First-principles data

| compound | space group | case | theory | remark | volume [A^3/atom] | experiment |
|---|---|---|---|---|---|---|
| InGaAl2N4 | P3m1 | - | GGA-PBEsol | - | 12 | - |
| vacancy-ordered double perovskite Rb2SnBr6 | Fm-3m | - | SevenNet-0 (machine-learned potential) | - | 37 | - |
| BiFeO3 | R3m | - | GGA-PBE | not the ground state | 13 | BiFeO3 (R3c): volume = 12.48 Å³/atom (diffraction) |
| PtMoSe4 | P2/m | - | rev-vdW-DF2 | - | 21 | - |
| Cu3BiS3 | P2_12_12_1 | -2.4% equibiaxial strain in (100) | PET-OMAD-S+D3(BJ) (machine-learned potential) | - | 17 | unstrained Cu3BiS3 (P212121): volume = 19.26 Å³/atom (diffraction) |
| Y2Al3BN6 | P3m1 | - | GGA-PBE | - | 12 | - |
| PtNiSi2 | P4mm | +1% strain applied along the [100] axis | GGA-PBEsol | - | 13 | - |
| RuCo2NiSi8 | P2/m | - | GGA-PBE | - | 14 | - |